## rutile SnO2 (space group P42/mnm), (100) surface, 7.2 Å film
PBE+D3(BJ) results
calculated bandgap: 1.58 eV
observed: bulk SnO2 (tetragonal, P42/mnm): band gap 3.6 eV

## wurtzite cadmium(II) telluride
DFT-PBE results
mean atomic volume: 36.3 Å³/atom
observed: CdTe (F-43m): volume 34.01 Å³/atom (diffraction)

## monoclinic ordered In0.5Ga0.1Al0.4As0.2Sb0.8 (space group C2, monoclinic)
PET-OMAD-S (machine-learned potential) results
E_form: -0.12 eV atom⁻¹

## triclinic ordered W0.5Mo0.5TeS0.5Se0.5 (space group P1, triclinic), Mo_W⁰ defect (site 2 of 2), 24-atom cell
r2SCAN+D3(BJ) results
avg. 1NN radial relaxation around the defect (+ outward, − inward): 0.001 Å
largest displacement of a host atom: 0.010 Å

## CaPb3I8 (space group P-3m1), sheet, 2 layers
DFT (LDA) results
conduction band minimum below the vacuum level: 3.96 eV

## gamma′-AlCu3
PBEsol+D3(BJ) results
mean density of states in a window of roughly ±0.2 eV centred on E_F: 0.311 states/eV per atom

## Zr2CN (space group P4/mmm), neutral Zr vacancy (next to 2 C and 4 N), 32-atom cell
DFT (r2SCAN) results
avg. 1NN radial relaxation around the defect (+ outward, − inward): 0.124 Å
largest displacement of a host atom: 0.129 Å

## beta-trisilicon tetranitride (space group P6_3/m, hexagonal)
DFT-PBE results
mean atomic volume: 10.6 Å³/atom
observed: volume 10.42 Å³/atom (diffraction)

## orthorhombic ordered In0.5Al0.5N (space group Pmn2_1, orthorhombic), (100) facet, 6.6 Å film
HSE06@PBE results
calculated bandgap: 2.41 eV
observed: In0.5Al0.5N (alloy, wurtzite, P63mc): optical gap 2.56 eV (film, sputtered on sapphire, degenerate n-type 10^20-10^21 cm-3, Burstein-Moss shifted)

## Zn3S2Se (space group R3m), (11-20) surface, 5.8 Å film
DFT (LDA) results
calculated bandgap: 2.84 eV

## Na2S (space group Pnma), (001) surface, 4.2 Å film
DFT-PBEsol results
specific surface energy: 0.33 J/m²

## trigonal ordered W0.5Mo0.5STe (space group P3m1, trigonal), V_W⁰ defect, 24-atom cell, from the pure elements
DFT (LDA) results
remark: doubtful: it includes the strain energy of another functional's geometry
ΔE_f: 3.40 eV

## rhombohedral BiSbI6 (space group R3, rhombohedral), 2D sheet, 1 layer
r2SCAN+D3(BJ) results
conduction band minimum below the vacuum level: 3.83 eV

## hexagonal MoTaSe4 (space group P-6m2, hexagonal), Bi_Mo defect, 1 in 4
rev-vdW-DF2 results
remark: doubtful
mean density of states in a window of roughly ±0.4 eV centred on E_F: 0.584 states/eV per atom

## rhombohedral Au3K3Sb2 (space group R-3m, rhombohedral)
DFT-PBEsol results
theoretical density: 6.705 g/cm³
mean nearest-neighbour distance: 3.020 Å
lattice parameter a: 6.158 Å
cell parameter along the c axis: 21.53 Å
mean nearest-neighbour (NN) distance of potassium for a coordination number of 14: 3.740 Å
observed: a = 6.198, c = 21.52 Å (diffraction)

## Sb2Se3, Hg substituting for Sb in a sheet, 1 in 14
DFT-PBEsol results
remark: doubtful
electron work function: 5.39 eV